When Sn at the Al position (SnAl) in NbIrCuAl [#216] (1 in 8) is calculated with hybrid DFT (HSE06), the calculated largest energy gap near the Fermi level is 0.462 eV and the calculated E_gap (HOMO-LUMO) is 0.000 eV.
We ran r²SCAN+D3(BJ) on As at the O position (AsO) (4-fold site) in bridgmanite (magnesium metasilicate) [#62] (1 in 24) and found that its calculated largest energy gap near the Fermi level is 2.188 eV and its calculated E_gap (HOMO-LUMO) is 1.291 eV. When undoped MgSiO3 (enstatite, Pbca) is measured, the band gap is 8.8 eV (300 K, normal-incidence specular reflectance).
When neutral I on the Br site (IBr) in Na₃BrI₂ [#71] (30-atom cell) is calculated with M11, the calculated largest energy gap near the Fermi level is 9.437 eV and the calculated E_gap (HOMO-LUMO) is 9.437 eV.
When S substituting for P (site 3 of 3) in In7P6As [Imm2] (1 in 12) is calculated with hybrid DFT (HSE06), the calculated largest energy gap near the Fermi level is 0.782 eV and the calculated E_gap (HOMO-LUMO) is 0.000 eV.
We ran DD-RSH-CAM on neutral interstitial O (Oᵢ) in Sc₃In₂GaN₆ [#164] (36-atom cell) and found that its calculated largest energy gap near the Fermi level is 1.679 eV and its calculated E_gap (HOMO-LUMO) is 1.679 eV.
When a neutral Fr vacancy in Fr2SiCl6 [Fm-3m] (36-atom cell) is calculated with DFT (PBEsol), the calculated largest energy gap near the Fermi level is 3.397 eV and the calculated E_gap (HOMO-LUMO) is 0.000 eV.
We ran hybrid DFT (HSE06) on Hf at the Y position (HfY) in perovskite YGaO₃ (12.5% Hf) and found that its calculated largest energy gap near the Fermi level is 5.335 eV and its calculated E_gap (HOMO-LUMO) is 0.000 eV.
When copper(II) hexafluorosilicate [#2] is calculated with DFT (r2SCAN), the calculated largest energy gap near the Fermi level is 4.277 eV and the calculated E_gap (HOMO-LUMO) is 1.232 eV.
We ran GW (G₀W₀@HSE06) on Se at the Ge position (SeGe) in chalcopyrite magnesium germanium arsenide (1 in 8) and found that its calculated largest energy gap near the Fermi level is 0.778 eV and its calculated E_gap (HOMO-LUMO) is 0.778 eV.
We ran HISS on neutral interstitial O (Oᵢ) in Tl₂BiAsTe₄ [#10] (32-atom cell) and found that its calculated largest energy gap near the Fermi level is 0.693 eV and its calculated E_gap (HOMO-LUMO) is 0.000 eV.
When Ba₂Sc₂O₅ [#123] is calculated with GW (G₀W₀@HSE06), the calculated largest energy gap near the Fermi level is 3.158 eV and the calculated E_gap (HOMO-LUMO) is 3.158 eV.
We ran rMS-RPBEl on Bi at the Ni position (Bi_Ni) (site 1 of 2) in nickel orthovanadate [#64] (1 in 6) and found that its calculated largest energy gap near the Fermi level is 1.412 eV and its calculated E_gap (HOMO-LUMO) is 0.000 eV. When undoped Ni3V2O8 (Kagome staircase, commensurate antiferromagnetic state, Cmce) is measured, the band gap is 2.35 eV (single crystal, 1.6 K, optical absorption).